DFT results

| Formula | Space group | System | Theory | Remark | Result | experimental value |
|---|---|---|---|---|---|---|
| Cs₃Mn₂O₄ | Fddd | - | PBE+U | - | largest local magnetic moment (spin contribution) 4.370 μ_B | - |
| ordered Ga₀.₅Al₀.₅Bi | Cm | - | GGA-PBE | - | mean Bi-site bond distance (CN = 4) 2.790 Å | - |
| HfZr₂TiS₈ | P4̄m2 | - | GGA-PBE | - | calculated direct gap E_g,dir 0.356 eV | - |
| Hf₃ZrSe₄Te₄ | - | sheet, +3% biaxial strain in its plane | GGA-PBEsol | doubtful | ionization energy 5.0 eV | - |
| ordered In₀.₆Al₀.₄N | I4̄m2 | - | AM05 | - | electron effective mass 0.09 m_0 | - |
| ordered Mg₀.₅Cd₀.₅S | R3̄m | at 8 GPa | r²SCAN | - | unit-cell parameter a 3.669 Å; c lattice constant 18.01 Å; crystal density 4.764 g cm⁻³; mean NN distance 2.571 Å; shortest bond length from Cd to its first coordination sphere 2.649 Å; maximum first-shell Cd–neighbour separation r_max 2.649 Å | - |
| InAs | P4/mmm | on the lattice of InSb | PBE+SOC | - | electronic DOS in a window of about ±0.2 eV centered on the Fermi energy 0.563 states/eV per atom | - |
| Bi2S3 | R-3m | +0.75% biaxial strain in the (0001) plane | PET-MAD-S 1.6+D3(BJ) (machine-learned potential) | - | energy relative to the unstrained structure 0.866 meV atom⁻¹; average of the two in-plane principal stresses (tension taken as positive) 0.710 GPa | - |
| InAlAsBi | P3m1 | - | optB88-vdW | doubtful | C44 17.30 GPa; ν (Hill average) 0.291; polycrystalline longitudinal sound velocity 3.540 km/s; polycrystalline shear wave velocity 1.923 km/s; elastic-constant Debye temperature T_D 201.8 K | - |
| SiO₂ | C2/c | -2.25% biaxial strain in the (001) plane | PBE+D3 | - | energy relative to the unstrained structure 4.504 meV atom⁻¹; average of the two in-plane principal stresses (tension taken as positive) -1.946 GPa | - |
| NaCuS | P4/nmm | +1% biaxial strain in the (001) plane | GGA-PBEsol | - | strain along the (001) plane normal -0.860 % | - |
| AlTaO₄ | Cmc2₁ | on the lattice of ScTaO4 | r2SCANh | - | calculated band-gap energy 4.8 eV | - |
| orthorhombic NaOH | - | - | GW (G0W0 from PBE) | - | calculated direct gap E_g,dir 5.661 eV | - |
| ordered Si₀.₅Sn₀.₅ | P6₃mc | - | r²SCAN | doubtful: it includes the strain energy of another functional's geometry | E_f 0.2 eV per atom | - |
| IrPt | Cmmm | - | r²SCAN | - | electronic DOS in a window of about ±0.2 eV centered on the Fermi energy 1.129 states/eV per atom; mean Fermi speed 5.818 10⁵ m/s | - |
| Mn₃Co₂Ni | P3̄m1 | - | GGA-PBE | - | E_f 0.0 eV per atom | - |
| Al3PAs2 | I-4m2 | +2.4% uniaxial strain along [001] | GGA-PBE | - | lowest zone-center optical phonon frequency (negative if imaginary) 92.48 1/cm; average ε_∞ 9.142 | - |
| Cu₂AsBr | R3m | - | LDA | - | lowest zone-center optical phonon frequency (negative if imaginary) 57.29 1/cm | - |
| InGaAl₂N₄ | P3m1 | - | GGA-PBEsol | - | unit-cell parameter a 3.223 Å; c lattice constant 10.57 Å; crystal density 5.144 g cm⁻³; mean NN distance 1.929 Å; shortest bond length from N to its first coordination sphere 1.870 Å; maximum first-shell N–neighbour separation r_max 2.181 Å | - |
| ordered Mg₀.₂₅Hg₀.₇₅Te | Cm | on the lattice of CdHg3Te4 | GGA-PBEsol | - | mean NN distance 2.816 Å; mean Mg-site bond distance (CN = 4) 2.804 Å | - |
| Pb2ZrSnO6 | P4/mmm | at 15 GPa | GGA-PBE | - | unit-cell parameter a 4.057 Å; c lattice constant 8.043 Å; crystal density 9.036 g cm⁻³; mean NN distance 2.178 Å; mean Zr-site bond distance (CN = 6) 2.031 Å | - |
| Sc₂Ni₂Sn | P4/mbm | - | GGA-PBE | - | unit-cell parameter a 7.115 Å; c lattice constant 3.403 Å; crystal density 6.285 g cm⁻³; mean NN distance 2.630 Å; shortest bond length from Sc to its first coordination sphere 2.685 Å; maximum first-shell Sc–neighbour separation r_max 2.715 Å | a = 7.093, c = 3.38 Å (diffraction) |
| TaNb2C3 | P-3m1 | -0.8% biaxial strain in the (0001) plane | GGA-PBE | - | electronic DOS in a window of about ±0.2 eV centered on the Fermi energy 0.334 states/eV per atom; energy relative to the unstrained structure 3.129 meV atom⁻¹; average of the two in-plane principal stresses (tension taken as positive) -5.006 GPa | - |
| ordered Ga₀.₅Al₀.₅Sb | Cm | - | r²SCAN | - | directionally averaged hole effective mass (harmonic mean) 0.154 m_0 | - |
| ordered CdS₀.₅Te₀.₅ | P4̄m2 | +1% biaxial strain in the (110) plane | Stillinger-Weber (force field) | - | volume 29 Å3/atom | - |
| WSSe | P3̄m1 | +1.2% biaxial strain in the (0001) plane | r2SCAN+rVV10 | - | calculated band-gap energy 0.8 eV | WSSe (P3m1): optical gap = 1.89 eV (film, 1 layer, 4 K, reflectance contrast and photoluminescence) |
| Al₂GaP₃ | Cc | - | PET-MAD-S 1.6 (machine-learned potential) | - | volume 20 Å3/atom | - |
| ordered AlP₀.₂₅As₀.₇₅ | Cm | - | LDA | doubtful | electron effective mass 0.33 m_0 | - |
| double perovskite Ba₂YTaO₆ | Fm3̄m | - | LDA | doubtful: it includes the strain energy of another functional's geometry | E_f -3.7 eV per atom | - |
| In₃Ga₂AlP₆ | Cm | - | r2SCAN+D3(BJ) | - | directionally averaged hole effective mass (harmonic mean) 0.287 m_0 | - |
| CuNiSeTe | R3m | at 12 GPa | r²SCAN | - | electronic DOS in a window of about ±0.2 eV centered on the Fermi energy 0.521 states/eV per atom; mean Fermi speed 5.912 10⁵ m/s | - |
| LiCl | Pm-3m | - | LDA | - | E_f -1.8 eV per atom | LiCl (cubic, Fm-3m): formation enthalpy = -408.8 kJ/mol (298 K) |